hexagonal lutetium fluoride [P63/m], constrained to the NpF3 lattice / DFT-HSE06 / calculated Eg^dir: 9.135 eV
trigonal magnesium orthosilicate [P-3m1] / SCAN / calculated band gap: 5.6 eV [measured: Mg2SiO4 (forsterite, Pnma): band gap 8.7 eV (300 K, normal-incidence specular reflectance)]
hexagonal HfGe [P63/mmc] / RPA@r2SCAN / formation energy from the elements: -0.5 eV atom⁻¹
orthorhombic TiSSe [I212121], +1% [010] uniaxial strain / DFT-PBEsol / calculated band gap: 1.0 eV
monoclinic sodium azide / DFT-PBEsol / unit-cell parameter b: 3.656 Å / density: 1.870 g/cc / mean NN distance: 1.506 Å / β (conventional cell): 108.7 degrees [measured: a = 6.211, b = 3.658, c = 5.323 Å (on the paper's own axes); NaN3 (F5_1, trigonal, R-3m): density 1.846 g/cm³]
tetragonal WSiO4 [I41md], atomic ordering with I41md symmetry / DFT-r2SCAN / V/N: 9 Å^3/atom
orthorhombic Co6PtNi5 [Immm] / mTASK / net magnetic moment μ: 1.4 μB/atom
monoclinic Sn2Cd3SeTe4 [Cm] / optB86b-vdW / calculated band gap: 0.8 eV
HfMn2Zn3 [P4/mmm] / HSE03 / V/N: 16 Å^3/atom
rhombohedral Mg2HfGeO6 [R3], +1.2% [0001] uniaxial strain / PET-MAD-S 1.6+D3(BJ) (machine-learned potential) / V/N: 10 Å^3/atom
rhombohedral Mg2LaTaO6 [R-3] / DFT-PBEsol (remark: doubtful) / conduction-band effective mass: 1.11 mₑ
orthorhombic Ca2MnO3 [Immm], +1.2% [010] uniaxial strain / WC / calculated band gap: 1.7 eV
orthorhombic CdSnO2 [Pmm2], pressurized to 8 GPa / HISS / calculated Eg^dir: 1.684 eV / direction-averaged hole mass mh (harmonic mean): 0.505 mₑ
trigonal Ti3S4Se2 [P3m1] / PET-OMAD-S (machine-learned potential) (remark: doubtful: it includes the strain energy of another functional's geometry) / formation energy from the elements: -1.1 eV atom⁻¹
triclinic MnCoPd2Ni8 [P-1], +0.8% isotropic strain within the (001) plane / DFT-r2SCAN / electronic DOS in a window of about ±0.4 eV centered on the Fermi energy: 0.866 states/eV per atom / DOS spin polarization near EF: -65.27 % / maximum spin magnetic moment on a single atom: 3.807 μB / elastic strain energy: 1.576 meV per atom / mean in-plane stress σ∥ (positive = tensile): 2.744 GPa
AcCd2BiO6 [R3], R3 order with 40% unlike pairs / DFT-PBEsol / total energy minus that of the R3 configuration in which 71% of pairs are unlike: 33.76 meV per atom